DFT results

## CoTe2 (cobalt ditelluride) (C2/m)
HSE06 results
computed band gap: 0.00 eV
experimental value: CoTe2 (Pnnm): band gap 0 eV (a metal, no gap)